Computed values

DFT (r2SCAN) gives clinopyroxene ZnSiO3 (space group C2/c) a volume of 11.1 Å³ per atom. Measurements on it find a volume of 11.05 Å³/atom (diffraction).
DFT (r2SCAN) gives a (113) slab of B₃NiV (space group Pmma) (spin polarization neglected) a work function of 4.86 eV.
r2SCAN+U+rVV10 predicts that Al₂CrTe₄ (space group P3̄m1) (remark: the magnetic order is undecided) has a largest atomic moment of 3.83 μB, a magnetisation of 0.00 T and a size of the spin polarisation at Fermi level of 0.00 %.
DFT (r2SCAN) predicts that TiTaPd6 (space group P63/mmc) has a formation energy of -0.53 eV per atom.
r2SCAN+rVV10 gives MgN₂W (space group P2₁/m) a volume of 9.9 Å³ per atom.
r2SCAN linear response, Monte Carlo predicts that As₄Fe₅ (space group I4/m) (transition: Curie) has a Curie temperature by linear response of 782 K.
DFT (r2SCAN) gives BaGa₂Se₄ (space group Cccm) a magnetic moment of 0.00 μB per atom.
r2SCAN+rVV10 gives scandium monotelluride (space group Fm3̄m) a formation energy of -1.29 eV per atom.
DFT (r2SCAN) gives Ba5Ir2O12 (space group R-3m) a calculated band gap of 0.00 eV.
DFT (r2SCAN) gives InO₅V₂ (space group Cmcm) a bulk modulus of 176 GPa.
DFT (r2SCAN) gives C₆Sn₂Ta₉ (space group P3̄1m) a formation energy of -0.43 eV per atom.
r2SCAN+rVV10 gives Ba₃Br₂Ge₂In₂ (space group P6₃/mmc) a magnetic moment of 0.00 μB per atom.
DFT (r2SCAN) gives lanthanum monoiodide (space group P6̄m2) a magnetic moment of 0.00 μB per atom.
DFT (r2SCAN) gives Ge₄HHf₄ (space group R3m) a magnetic moment of 0.00 μB per atom.
r2SCAN+rVV10 gives Cu2Cd2Zn5GeS10 (space group C2) a density of 4.46 g/cm³, an energy above competing phases of 11 meV/atom and a cohesive energy of 3.47 eV/atom.
DD-r2SCANH gives 3C-SiC (space group F-43m) an excess of the least direct gap over the band gap by DD-r2SCANH of 3.50 eV.